Compound, Symmetry, Method, Result, lab value
Pb₂VO₂(SeO₃)₂Cl, P2₁, SCAN, lattice constant a 8.375 Å; lattice constant b 5.284 Å; lattice constant c 10.722 Å; cell angle β 111.99 degrees, "a = 8.333, b = 5.317, c = 10.71 Å (single crystal, 293 K, single-crystal X-ray diffraction, on the paper's own axes)"
hexagonal VSi₂, -, rVV10, longitudinal speed of sound 8.92 km/s; transverse speed of sound 5.65 km/s; Debye temperature 789 K, "longitudinal speed of sound 8.76 km/s (by ultrasonic measurement), transverse speed of sound 5.535 km/s (ultrasonic), Debye temperature 660 K (calorimetric, low-temperature specific heat)"
bixbyite In₂O₃, Ia3̄, r2SCAN+D4, calculated band gap 1.7 eV, band gap 2.9 eV (bixbyite)
LiI, Fm-3m, r2SCAN0, static permittivity 19, static permittivity 16.85